Experiment gives V2O5 (Pmmn) a smallest direct gap of 2.3 eV (powder, diffuse reflectance).
Q: What does hybrid DFT (HSE06) give for V2O5 [Pnma]?
A: The computed smallest direct gap is 3.73 eV.

Task: estimate the DFT (r2SCAN) result for cubic Ti₃PdN [Pm3̄m].
Answer: atomic volume 14 A^3/atom

Task: estimate the perturbation theory (r²SCAN) result for tetragonal CuScOSe [P4/nmm] (temperature: 600, bands: hse06, carriers: holes, doping: 21).
Answer: high-frequency dielectric constant used as input to AMSET 8.6

Q: What does DFT (r2SCAN) give for orthorhombic NaMg₂AlSe₄(230) surface [Pmn2₁]?
A: The specific surface energy is 0.4 J/m2.

Task: estimate the r²SCAN+rVV10 result for Cu2MgTe2 [P-3m1].
Answer: computed bandgap 0.6 eV

Q: What does DFT (r2SCAN) give for trigonal LaMg₂NbN₄ [P3₁21] (temperature: 300)?
A: The κ_lat along the highest-conductivity axis (T = 300 K, r²SCAN) is 2.94 W m⁻¹ K⁻¹, the average lattice thermal conductivity κ_L at room temperature without isotope scattering (Boltzmann transport equation, r2SCAN) is 2.62 W m⁻¹ K⁻¹, the proportion of heat-carrying phonon scattering due to four-phonon interactions in an r2SCAN BTE calculation at room temperature is 9.4 %, the cutoff MFP giving half of the total lattice thermal conductivity at room temperature by the BTE with the r2SCAN meta-GGA is 37.6 nm, the κ_lat along the a axis at room temperature from the phonon Boltzmann equation in r2SCAN is 2.45 W m⁻¹ K⁻¹ and the lattice thermal conductivity along the b axis at room temperature (BTE, r2SCAN) is 2.45 W m⁻¹ K⁻¹.

Task: estimate the r²SCAN+rVV10 result for monoclinic MgSn₄Te₅ [C2/m].
Answer: total magnetic moment per atom 0.0 μB per atom

Task: estimate the r²SCAN with the gap of HSE06, with independent particles result for CuAlSi2As4 [I-4].
Answer: optical constant k of the film at 365 nm 1.85 and 365 nm refractive index (RI) of the film 3.75

Task: estimate the DFT (r2SCAN) result for Ti3TcZn [I4mm].
Answer: D_calc 6.55 g/cm^3, atomization energy per atom 4.70 eV atom⁻¹ and DOS at the Fermi level 0.894 per eV per atom

Task: estimate the AMSET, without screening, in r²SCAN with spin-orbit coupling result for orthorhombic NaAgSb₂ [Pna2₁] (temperature: 900, carriers: electrons, doping: 19).
Answer: n-type Seebeck coefficient S (10¹⁹ cm⁻³, 900 K, AMSET) -493 μV K⁻¹

Task: estimate the DFT (r2SCAN) result for monoclinic Y₄C₇ [P2₁/c].
Answer: formation energy -0.5 eV atom⁻¹

Q: What does DFT (r2SCAN) give for rhombohedral LiVO₃ (lithium metavanadate) [R3c]?
A: The formation energy is -2.5 eV atom⁻¹.